Computed values

Formula & Symmetry & Case & Method & Remark & Volume [Å³ per atom] & measured \\
\hline
Zn4MnSe4Te & I-4 & - & PET-OMat-S (machine-learned potential) & - & 25 & - \\
CaPb3Ge2O8 & C2 & -1% uniaxial strain along [010] & PET-OMat-S (machine-learned potential) & - & 16 & - \\
CuAgAl2S3Te & Cm & - & r2SCAN & - & 22 & - \\
Ga4Al3InAs6P2 & Cm & - & GFN1-xTB (tight binding) & - & 23 & - \\
Na6AsPS8 & Pm & - & PET-OMAD-S (machine-learned potential) & - & 26 & - \\
AgCuHgPbS4 & I-4 & - & r2SCAN & - & 24 & - \\
MgCd3Te4 & P-4m2 & - & PET-OMat-S (machine-learned potential) & - & 36 & - \\
Ca3PSb & Pmmn & - & r2SCAN & - & 29 & - \\
InAlSe2 & I-42d & at 2 GPa & PBEsol & - & 25 & - \\
antiperovskite Sc3InN & - & - & TPSS & - & 18 & volume 17.60 Å³/atom (diffraction) \\
B2 PdCu & Pm-3m & - & rSCAN & - & 13 & volume 13.34 Å³/atom (diffraction) \\
Ag5Al4 & P63/mcm & - & EAM (force field) & - & 18 & - \\
CuMoSe4 & P1 & P1 order with 67% unlike pairs & r2SCAN & doubtful: a label or description may not fit the structure that was computed & 20 & - \\
CoNi3Sn2 & P-3m1 & -1.2% biaxial strain in the (0001) plane & PBEsol & - & 13 & - \\
In3NP2 & P3m1 & -1.6% biaxial strain in the (0001) plane & r2SCAN & - & 22 & - \\
SrMgPt4Sn2 & R-3m & +1.5% uniaxial strain along [0001] & PET-OMAD-S (machine-learned potential) & - & 20 & - \\
In2GaAs3 & C2/m & +2% biaxial strain in the (001) plane & PBEsol & - & 22 & - \\
SnCd3STe3 & P3m1 & +0.8% biaxial strain in the (11-20) plane & r2SCAN & - & 34 & - \\
Ca2Si3O8 & C2/m & - & MACE-MPA-0 (machine-learned potential) & - & 11 & - \\
Rh4CuAl3 & R-3m & -0.5% uniaxial strain along [1-100] & PBEsol & - & 13 & - \\
LiMg3Hf4Co6 & Pm & - & HSE06 & - & 16 & - \\
TiSn3SSe7 & Pm & - & rev-vdW-DF2 & - & 25 & - \\
InSn2 & I4/mmm & - & HSE06 & doubtful: it relaxed to a cell whose proportions differ from the given one's by over 8% & 27 & - \\
C4H12Br4CuN2 & C2/c & - & HSE06+D3 & - & 12 & - \\